First-principles data

crystal & symmetry & case & theory & remark & result & experimental value \\
\hline
SiAl$_{7}$ & P4/mmm & V$_{\mathrm{Al}}^{0}$ (site 1 of 3), 32-atom cell & GGA-PBEsol & - & average outward relaxation of the first-neighbor shell around the defect -0.055 Å; largest host-atom relaxation distance 0.080 Å & - \\
Sn$_{2}$S$_{3}$Se & P2$_{1}$/m & sheet, 2 layers & SevenNet-0+D3(BJ) (machine-learned potential) & - & cleavage energy E$_{cl}$ 0.30 J/m² & - \\
AlGa$_{5}$As$_{6}$ & P31m & - & PET-MAD-S 1.6 (machine-learned potential) & - & isotropic shear modulus μ (Hill approximation) 40.13 GPa; Young's modulus (Voigt–Reuss–Hill average) 100.0 GPa; mixing enthalpy with respect to P63mc GaAs and P63mc AlAs 1.629 meV atom⁻¹ & - \\
LaBi$_{3}$ & Pm-3m & - & MACE-MPA-0 (machine-learned potential) & - & heat of formation -0.57 eV atom⁻¹ & - \\
magnesium metagermanate & C2/m & - & GGA-PBEsol & - & mean Ge NN distance 1.738 Å & - \\
NaLi$_{3}$H$_{4}$ & Pm-3m & - & PET-MAD-S 1.6+D3(BJ) (machine-learned potential) & - & mean atomic volume 9.2 Å3/atom & - \\
Nb6AlSb & Pm-3 & Pb substituting for Al, 12.5% Pb & GGA-PBE & doubtful & density of electronic states g(E) within roughly 0.4 eV on either side of the Fermi level 0.981 states/eV per atom & - \\
Ge$_{5}$SiN$_{8}$ & Pm & Sb$_{\mathrm{Ge}}$ (site 1 of 5), 1 in 10 & GGA-PBE & - & a-axis length 8.201 Å; b 3.122 Å; c-axis length 8.076 Å; mean dopant-site bond length (CN = 4) 2.050 Å; lattice volume change on a per-atom basis 3.612 % & - \\
NaBiZr$_{2}$O$_{6}$ & C2/m & - & GGA-PBEsol & - & hole effective mass m$_{h}$* harmonically averaged over directions 1.731 m0 & - \\
KCu$_{3}$S$_{2}$ & C2/m & (100)-oriented surface, 13.2 Å film & r²SCAN & doubtful: it includes the strain energy of another functional's geometry & surface energy σ 0.48 J/m² & - \\
Ta$_{2}$NbCN$_{2}$ & Amm2 & (010)-oriented surface, 4.6 Å film & LDA & - & surface energy σ 3.85 J/m² & - \\
Hf$_{3}$ZrO$_{8}$ & Amm2 & V$_{\mathrm{O}}^{0}$ (site 3 of 6), 24-atom cell & GGA-PBEsol & - & average outward relaxation of the first-neighbor shell around the defect -0.066 Å; largest host-atom relaxation distance 0.083 Å & - \\
zirconium titanate & Pmc2$_{1}$ & (110)-oriented surface, 3.6 Å film & GGA-PBE & - & electron affinity 3.63 eV & - \\
ε-gallium selenide & - & sheet, 4 layers & HSE06@PBE & - & computed bandgap energy 1.78 eV & GaSe (trilayer, P-6m2): band gap 2.3 eV (few layers, film, 3 layers, scanning tunnelling spectroscopy) \\
HZO & I4$_{1}$/a & - & HSE06@PBE & - & computed widest band gap in the vicinity of the Fermi level 6.278 eV; computed HOMO-LUMO gap 6.278 eV & - \\
powellite (calcium molybdate) & - & (001)-oriented surface, 5.8 Å film & MS2 & - & computed bandgap energy 3.80 eV & bulk CaMoO4 (tetragonal scheelite, I41/a): band gap 3.79 eV (powder, UV-vis diffuse reflectance) \\
FePI & Pmn2$_{1}$ & V$_{\mathrm{Fe}}^{0}$, 24-atom cell, from the pure elements & optB88-vdW & doubtful: it includes the strain energy of another functional's geometry & ΔE$_{f}$ 1.58 eV & - \\
K$_{4}$Li$_{2}$AsP & Amm2 & - & GGA-PBE & - & avg. distance from P to its 2 NNs 2.397 Å & - \\
InGaS3 & R32 & (10-10) surface, 7.4 Å film & HSE06@PBE & - & computed bandgap energy 2.22 eV & bulk InGaS3 (P61): band gap 2.73 eV (imaging spectroscopic ellipsometry) \\
Rb$_{2}$K$_{3}$Cl$_{5}$ & C2/m & (010)-oriented surface, 10.7 Å film & GGA-PBE & - & electron affinity 1.16 eV & - \\
PtPdSi$_{2}$ & P2$_{1}$/m & (010)-oriented surface, 3.6 Å film & GGA-PBE & - & work function φ 4.93 eV & - \\
AsPNb2O8 & Pc & - & SevenNet-0 (machine-learned potential) & - & speed of sound (shear waves, polycrystal) 1.909 km s⁻¹; elastic-constant Debye temperature T$_{D}$ 265.4 K & - \\
Pb$_{2}$TeS & R-3m & - & revPBE & - & computed minimum direct band gap 0.733 eV & - \\
monoclinic AlGaO$_{3}$ & C2/m & - & GGA-PBEsol & - & computed minimum direct band gap 3.515 eV & AlGaO3 (alloy, R-3c): band gap 6.45 eV (film, XPS energy-loss onset) \\